CaZnNI in R3m by PBE => volume per atom 19.8 Å³ per atom
Ga$_{5}$P$_{3}$As$_{2}$ in R3m, rhombohedral by PBEsol => density 4.657 g/cm3, mean distance to the closest neighbouring atom 2.372 Å, a 3.907 Å, unit-cell edge length c 47.85 Å, avg. NN distance at the Ga site (4 neighbors) 2.393 Å
LiMg in P4/mmm, on the lattice of LiBi by revPBE => calculated band gap 0.00 eV
SnGe$_{2}$SiO$_{8}$ in Pm, monoclinic, -3% uniaxial strain along [010] by PBEsol => volume per atom 9.6 Å³ per atom
2H-molybdenum ditelluride in P6$_{3}$/mmc, hexagonal by LDA => calculated lowest direct bandgap 0.992 eV; vs observed: smallest direct gap = 1.06 eV (roughly, as the A exciton's energy, at an unstated temperature, by spectroscopic ellipsometry, on exfoliated multilayer flakes)
Hg2ZnS3 in C2 by PBE => lowest zone-centre optic mode frequency (negative when imaginary) 33.82 cm-1, ⟨ε$_{∞}$⟩ 6.308, zero-frequency electronic refractive index (directional average) 2.512
B2 RuHf in Pm$\bar{3}$m, cubic by AM05 => calculated band gap 0.00 eV
2H-germanium, -0.8% biaxial strain in the (10-10) plane by PBEsol => ΔE vs. the undeformed cell 1.369 meV/atom, mean in-plane normal stress in the tension-positive convention -1.194 GPa
HfWN2 in P-6 by r2SCAN => formation energy from the elements -1.20 eV atom⁻¹
Sn$_{2}$CO$_{6}$ in C2, monoclinic by GW (G0W0 from PBE) => calculated band gap 3.06 eV
SnGeSeTe in R3m, rhombohedral by rVV10 (remark: doubtful) => orientationally averaged effective hole mass (harmonic average) 0.221 m_e
HfTiO$_{4}$ in Pmma, orthorhombic by MACE-MPA-0 (machine-learned potential) => volume per atom 27.8 Å³ per atom
B$_{6}$N$_{5}$Sb in R32, rhombohedral by optB86b-vdW => calculated band gap 0.97 eV
NiPtIr$_{2}$Ge$_{4}$ in Pm, monoclinic by PBE => density of states N(E) averaged over approximately E$_{F}$ ± 0.2 eV 0.214 states/eV per atom
TlSbPF in R3m, rhombohedral, +0.75% uniaxial strain along [1-100] by rev-vdW-DF2 => ΔE vs. the undeformed cell 0.183 meV/atom, stress along the uniaxial loading direction (positive for tension) 0.265 GPa
TiNbC2 in R-3m, +3.6% shear strain between [1-100] and [11-20] by r2SCAN => mean distance to the closest neighbouring atom 2.173 Å, minimum first-shell distance around C 2.163 Å, d$_{max}$ from C to its first coordination shell 2.240 Å